| Compound | Symmetry | System | Method | Remark | Result | experiment |
|---|---|---|---|---|---|---|
| Cu2WS4 (copper tungsten sulfide) | P-42m, no. 111 | - | r2SCAN+D4 | - | calculated Eg 1.50 eV | Cu2WS4 (I-42m): optical gap 2.1 eV (roughly, at an unstated temperature, by diffuse reflectance, on a powder) |
| AlGeP | Imm2, no. 44 | - | HSE06 | - | high-frequency dielectric constant 9.77; lowest zone-center optical phonon frequency 106 1/cm; max. Gamma-point phonon frequency (incl. LO/TO splitting) 465 1/cm | - |
| NaMoO3(OH)·H2O | P21 | - | r2SCAN+rVV10 | - | density ρ 3.31 g cm⁻³; ΔE vs. competing phases 52 meV/atom; E_coh per atom 4.49 eV atom⁻¹ | - |
| B8 barium oxide | - | - | r2SCAN+rVV10 | - | calculated direct band gap 2.91 eV | BaO (NaCl type, Fm-3m): smallest direct gap 3.98 eV (single crystal, 2 K, direct gap at X point) |
| D019 MoRh3 | P6_3/mmc, no. 194 | - | anisotropic Eliashberg theory in PBEsol | - | anisotropic Eliashberg Tc 0.6 K | - |
| LuInF6 | R-3, no. 148 | - | r²SCAN | - | E_form -3.56 eV atom⁻¹ | - |
| ZrTaN2 | P63/mmc | - | r²SCAN | - | density ρ 11.09 g cm⁻³; ΔE vs. competing phases 138 meV/atom; E_coh per atom 7.32 eV atom⁻¹; DOS at the Fermi level 0.45 per eV per atom | - |
| BaSrCdSb2 | Cmc2_1, no. 36 | - | HSE06 | - | calculated direct band gap 1.16 eV; density ρ 5.40 g cm⁻³; ΔE vs. competing phases -24 meV/atom | - |
| CsH3 | P4/mmm, no. 123 | - | HSE06 | - | volume 19.3 A^3/atom | - |
| Ca3Ti2ON4 | Immm, no. 71 | ISPIN = 1 | r2SCAN+rVV10 | - | E_form -1.98 eV atom⁻¹ | - |
| ThIr2 | I-42d, no. 122 | - | r²SCAN | - | E_form -0.87 eV atom⁻¹ | ThIr2 (Fd-3m): formation enthalpy -234 kJ/mol (high-temperature direct synthesis calorimetry) |
| La2NBr2F | Ibam, no. 72 | - | r²SCAN | - | calculated Eg 3.07 eV | - |
| HfTcRuSb | P4/nmm | element: Sb | PBEsol, harmonic | - | single-axis r.m.s. vibration amplitude of antimony at 298 K calculated with the PBEsol functional 0.057 Å | - |
| LaPtPb | P-62m, no. 189 | - | anisotropic Eliashberg theory in r2SCAN | - | anisotropic Eliashberg Tc (r2SCAN) 0.0 K | - |
| BaAg2SiSe4 | I-42m, no. 121 | - | r2SCAN+rVV10 | - | static relative permittivity 10.6 | - |
| Tl2BiBr5 | Pnma, no. 62 | - | HSE06 | - | calculated direct band gap 2.90 eV; calculated band gap in the presence of spin-orbit coupling 2.05 eV | - |
| Cs2TeSe3 | Cm, no. 8 | - | r2SCAN+rVV10 | - | E_form -0.83 eV atom⁻¹ | - |
| ZnNi(CN)4 | I-4m2 | - | PBE0 | - | electronic band gap at the PBE0 level 6.05 eV | - |
| ScInS2Cl2 | P2/c, no. 13 | - | r²SCAN | - | E_form -1.65 eV atom⁻¹ | - |
| LiN3 (lithium azide) | P6/mmm, no. 191 | - | PBEsol, harmonic | - | lowest zone-centre optic phonon wavenumber calculated with PBEsol (negative when imaginary) 32 1/cm; highest Γ-point phonon frequency without LO-TO splitting (PBEsol) 2117 1/cm; PBEsol frequency of the softest cell-doubling mode (negative values denote imaginary modes) -42 1/cm; most negative phonon frequency (PBEsol, 0 if no imaginary modes) -42 1/cm; maximum phonon frequency (PBEsol) 2117 1/cm | LiN3 (C2/m): highest zone-centre phonon 2092 cm⁻¹ (infrared-active asymmetric azide stretch) |
| Li2CuVS4 | P-42m, no. 111 | - | r²SCAN | - | electronic dielectric permittivity εel (r2SCAN meta-GGA) 4.11 | - |
| V3PtO | Pm-3m, no. 221 | - | r²SCAN | - | density ρ 9.59 g cm⁻³; ΔE vs. competing phases 58 meV/atom; E_coh per atom 5.69 eV atom⁻¹; DOS at the Fermi level 0.54 per eV per atom | - |
| Dy2Hg2Sn | P4/mbm | - | r²SCAN | - | E_form -0.57 eV atom⁻¹ | - |
| CuTi3O3 | Pm-3m, no. 221 | - | r²SCAN | the magnetic order is undecided | largest atom-resolved magnetic moment 0.23 μ_B; saturation magnetization 0.07 T; absolute DOS spin polarization at EF 20 %; E(lowest non-FM order) − E(FM) -1 meV per magnetic atom | - |